DFT results

optPBE-vdW gives IrGe in No. 12 a V/N of 16.7 Å³ per atom. Measurements on IrGe (Pnma) find a volume of 15.37 Å³/atom (diffraction).
TPSS predicts that Sr2BiSbO4BrCl in No. 6 (at 4 gigapascals) has a V/N of 20.6 Å³ per atom.
PET-OMAD-S+D3(BJ) (machine-learned potential) gives tribromofluoromethane in No. 62 (at 6 gigapascals) a V/N of 19.0 Å³ per atom.
Stillinger-Weber (force field) gives ordered Hg0.4Zn0.6Te in No. 119 (+3% equibiaxial strain in (001)) a V/N of 31.1 Å³ per atom.
r2SCAN+rVV10 gives Pt4Cd3Al in No. 139 a V/N of 16.1 Å³ per atom.
DFT (PBEsol) gives Pt2Pb3 in No. 164 a V/N of 23.7 Å³ per atom.
DFT (PBEsol) predicts that ordered CdS0.25Se0.5Te0.25 in No. 25 (at 2 gigapascals) has a V/N of 27.7 Å³ per atom.
LAK predicts that Ca2CdO2I2 in No. 12 has a V/N of 25.1 Å³ per atom.
DFT (PBEsol) gives Sc4SbTe4 in C2/m (+1% uniaxial strain along [001]) a V/N of 26.7 Å³ per atom.
r2SCAN+D3(BJ) gives TiSnZrS3Se3 in No. 146 a V/N of 23.4 Å³ per atom.
r2SCAN meta-GGA predicts that KBa2O6Cl in No. 166 has a V/N of 14.1 Å³ per atom.
DFT (PBEsol) predicts that ordered Cd0.2Hg0.4Zn0.4S in No. 160 has a V/N of 22.8 Å³ per atom.
MACE-MPA-0 (machine-learned potential) gives Nb2O5 in Pmma a V/N of 13.2 Å³ per atom. In experiments on Nb2O5 (C2/c), the volume is 11.91 Å³/atom (diffraction).
r2SCAN meta-GGA predicts that PdCu2Al3 in No. 123 (+1.6% equibiaxial strain in (001)) has a V/N of 13.6 Å³ per atom.
HSE06 hybrid DFT predicts that LiCo2IO6 in No. 146 has a V/N of 9.7 Å³ per atom.
r2SCAN meta-GGA gives strontium zinc oxide in No. 166 (+1% equibiaxial strain in (10-10)) a V/N of 19.1 Å³ per atom. In experiments on unstrained SrZnO2 (Pnma), the volume is 13.90 Å³/atom (diffraction).
PET-OMAD-S (machine-learned potential) gives Cu2CdSiSe2Te2 in No. 5 (uniaxially strained by -1% along [001]) a V/N of 24.5 Å³ per atom.
PET-MAD-S 1.6 (machine-learned potential) predicts that Ta2W3C2N3 in No. 38 has a V/N of 10.6 Å³ per atom.
DFT-LDA predicts that ZrNiAgSi2 in No. 119 has a V/N of 14.7 Å³ per atom.
r2SCAN+D3(BJ) predicts that tetracyanoethylene in No. 14 (-0.8% equibiaxial strain in (010)) has a V/N of 14.7 Å³ per atom.
MACE-MPA-0 (machine-learned potential) gives MnFeGe in P63/mmc (at 9 GPa) a V/N of 11.6 Å³ per atom.
PET-OMAD-S (machine-learned potential) predicts that ordered ScPdCuGa0.5Al0.25In0.25 in No. 121 has a V/N of 15.4 Å³ per atom.
PET-OMat-S (machine-learned potential) gives Mg3Cd2HgSe6 in No. 156 a V/N of 28.6 Å³ per atom.
rMS-RPBEl gives SrAl6 in No. 123 a V/N of 22.5 Å³ per atom.
r2SCAN meta-GGA predicts that IrNi3 in No. 12 has a V/N of 11.7 Å³ per atom.
DFT (PBEsol) predicts that wurtzite cadmium oxide (initially wurtzite) has a V/N of 16.3 Å³ per atom. In experiments on CdO (Fm-3m), the volume is 12.94 Å³/atom (diffraction).
WC predicts that A-type lanthanum oxide has a V/N of 16.0 Å³ per atom. When La2O3 (Ia-3) is measured, the volume is 18.62 Å³/atom (diffraction).
DFT (PBEsol) gives In4N3P in No. 8 a V/N of 17.7 Å³ per atom.
DFT (PBEsol) predicts that Ru2Ge3 in No. 167 (+1% equibiaxial strain in (10-10)) has a V/N of 16.9 Å³ per atom. Experimentally, unstrained Ru2Ge3 (Pbcn) has a volume of 15.11 Å³/atom (diffraction).
mBEEF predicts that MgCd2Sc6Pb3 in No. 12 has a V/N of 22.9 Å³ per atom.
PET-OMAD-S (machine-learned potential) gives InGaAl2BAs5 in Cm a V/N of 21.6 Å³ per atom.
PET-OMat-S (machine-learned potential) predicts that Mo2WPt6Cu3 in No. 65 has a V/N of 14.6 Å³ per atom.